{"formula": "cubic YBa2AsO6", "sg": "Fm-3m", "xc": "GGA-PBEsol", "ε(0)": 20.1}
{"formula": "InAlSb2", "sg": "R3m", "case": "+1.5% biaxial strain in the (0001) plane, other dimensions held", "xc": "r2SCAN meta-GGA", "mean NN distance [Å]": 2.738, "d_min(Sb–first shell) [Å]": 2.684, "largest Sb–ligand distance in the first coordination shell [Å]": 2.854}
{"formula": "tetragonal Hg3BeS4", "sg": "I-42m", "xc": "GGA-PBEsol", "volume per atom [Å³/atom]": 22.0}
{"formula": "monoclinic Y2CaF8", "sg": "C2/m", "xc": "B3LYP", "θ_D from elastic constants [K]": 368.5}
{"formula": "BeZn2S3", "sg": "Imm2", "case": "at 3 GPa", "xc": "r²SCAN+D3(BJ)-ATM", "remark": "without LO-TO splitting", "highest-frequency Γ mode without LO–TO splitting [cm^-1]": 569}
{"formula": "orthorhombic CaPb3Te4", "sg": "Cmmm", "xc": "GGA-PBEsol", "softest optical mode frequency at q = 0 (negative if unstable) [cm^-1]": 26.84}
{"formula": "orthorhombic SBr", "sg": "Aea2", "experiment": "volume 30.02 Å³/atom (diffraction)", "xc": "r²SCAN+D3(BJ)", "remark": "doubtful: it relaxed to a cell whose proportions differ from the given one's by over 8%", "volume per atom [Å³/atom]": 29.2}
{"formula": "cubic ordered ZnTe0.25Se0.75", "sg": "P-43m", "xc": "r²SCAN+D3(BJ)-ATM", "hole effective mass (harmonic mean over directions) [m0]": 0.261, "energy relative to the composition-weighted average of ZnTe and ZnSe in their F-43m forms [meV atom⁻¹]": 19.60}
{"formula": "SrInSiH", "sg": "P3m1", "xc": "GGA-PBEsol", "calculated energy gap [eV]": 0.43}
{"formula": "trigonal ordered Na0.5Li0.5TaS2", "sg": "P-3m1", "case": "-1.5% biaxial strain parallel to (0001)", "xc": "HSE06 hybrid DFT", "remark": "without LO-TO splitting", "highest-frequency Γ mode without LO–TO splitting [cm^-1]": 440}
{"formula": "tetragonal ordered NbHfGe0.5Si0.5", "sg": "P4mm", "case": "in the Nb2Ti2GeSi lattice", "xc": "DFT-LDA", "density of states within about 0.2 eV of the Fermi energy [states/eV per atom]": 0.524}
{"formula": "cubic CaTeF6", "sg": "Fm-3m", "xc": "GGA-PBEsol", "remark": "without LO-TO splitting", "highest-frequency Γ mode without LO–TO splitting [cm^-1]": 572}
{"formula": "monoclinic ordered In0.5Ga0.5Y2P3", "sg": "Cm", "xc": "HSE06 hybrid DFT", "calculated lowest direct bandgap [eV]": 0.422, "hole effective mass (harmonic mean over directions) [m0]": 0.238}
{"formula": "LiN3", "sg": "R-3m", "xc": "DFT-LDA", "softest optical mode frequency at q = 0 (negative if unstable) [cm^-1]": 137.4}
{"formula": "orthorhombic Ta2O5", "sg": "Cmmm", "case": "+1.2% biaxial strain parallel to (100)", "experiment": "unstrained Ta2O5 (Pmmm): volume 12.73 Å³/atom (diffraction)", "xc": "SevenNet-0 (machine-learned potential)", "volume per atom [Å³/atom]": 14.4}
{"formula": "marcasite IrN2", "xc": "optB88-vdW", "density of states within about 0.2 eV of the Fermi energy [states/eV per atom]": 0.397}
{"formula": "tetragonal VTiGe", "sg": "I4/mmm", "xc": "GGA-PBEsol", "remark": "without LO-TO splitting", "highest-frequency Γ mode without LO–TO splitting [cm^-1]": 326}
{"formula": "tetragonal TiHfSi", "sg": "P4/nmm", "xc": "GGA-PBEsol", "softest optical mode frequency at q = 0 (negative if unstable) [cm^-1]": 108.3, "e-ph resistivity at 300 K (I ∥ ab) [μΩ-cm]": 28.34, "ρ_ph(300 K) along c [μΩ-cm]": 54.54, "electron-phonon interaction constant lambda": 0.441, "300 K electron mean free path [nm]": 3.864}
{"formula": "orthorhombic MgSiN2", "sg": "Pna21", "case": "+1.6% biaxial strain in the (001) plane", "experiment": "MgSiN2 (Pna21): smallest direct gap 6.35 eV (film, optical transmittance)", "xc": "M06-SX", "calculated lowest direct bandgap [eV]": 6.067}
{"formula": "orthorhombic VTlTe3", "sg": "C2221", "xc": "vdW-DF-cx", "remark": "doubtful: it includes the strain energy of another functional's geometry", "formation energy [eV per atom]": -0.23}
{"formula": "monoclinic ZrSe2", "sg": "P21/m", "xc": "r2SCAN meta-GGA", "remark": "without LO-TO splitting", "highest-frequency Γ mode without LO–TO splitting [cm^-1]": 238}
{"formula": "tetragonal V2Se", "sg": "P4/nmm", "xc": "r²SCAN+D3(BJ)", "lattice parameter a [Å]": 3.129, "lattice parameter c [Å]": 9.471, "ρ_calc [g/cc]": 6.479, "mean NN distance [Å]": 2.533, "mean interatomic distance between selenium and its 5 nearest neighbouring atoms [Å]": 2.524}
{"formula": "orthorhombic ordered Zr0.25Ti0.75C", "sg": "Pmmm", "xc": "HSE06 hybrid DFT", "volume per atom [Å³/atom]": 10.8}
{"formula": "BaLaCuO4", "sg": "I4mm", "case": "+2% biaxial strain in the (001) plane", "xc": "GGA-PBEsol", "remark": "without LO-TO splitting", "highest-frequency Γ mode without LO–TO splitting [cm^-1]": 512}
{"formula": "orthorhombic NbSnGe2", "sg": "Pmc21", "xc": "HSE06 hybrid DFT", "density of states within about 0.2 eV of the Fermi energy [states/eV per atom]": 0.197, "G_VRH [GPa]": 55.16, "Young's modulus E in the Hill approximation [GPa]": 142.1, "Poisson's ratio (Hill)": 0.288, "longitudinal sound speed in the polycrystalline material [km/s]": 4.920, "transverse sound velocity v_t of the polycrystalline aggregate [km/s]": 2.685}
{"formula": "AlIn3NP2As", "sg": "Pm", "xc": "MACE-MPA-0 (machine-learned potential)", "max. Γ phonon freq. (computed cell) [cm^-1]": 476.8, "energy relative to the composition-weighted average of Al4NP2As and In4NP2As in their Pm forms [meV atom⁻¹]": 56.39}
{"formula": "tetragonal Cs2O", "sg": "P42/mnm", "experiment": "Cs2O (R-3m): smallest direct gap 2.2 eV (powder, 4.2 K, optical absorption)", "xc": "GGA-PBEsol", "remark": "doubtful: the gap is so narrow that the bands may be crossed or inverted", "calculated lowest direct bandgap [eV]": 0.543}
{"formula": "monoclinic ordered CuAl0.5Ga0.5SeTe", "sg": "C2", "xc": "GGA-PBEsol", "volume per atom [Å³/atom]": 24.0}
{"formula": "SiGeN2O", "sg": "P21", "xc": "GGA-PBEsol", "formation energy [eV per atom]": -1.17}
{"formula": "YAgSe2", "sg": "C2/m", "xc": "r²SCAN+D3(BJ)-ATM", "remark": "doubtful", "electron effective mass m* [m0]": 0.83}
{"formula": "triclinic InAuTe2", "sg": "P1", "case": "-1.6% biaxial strain parallel to (001)", "xc": "GGA-PBEsol", "volume per atom [Å³/atom]": 29.2}
{"formula": "monoclinic Ir2SbAsSe2", "sg": "P21", "case": "-1.5% axial strain in the [001] direction", "xc": "GGA-PBEsol", "remark": "without LO-TO splitting", "highest-frequency Γ mode without LO–TO splitting [cm^-1]": 266}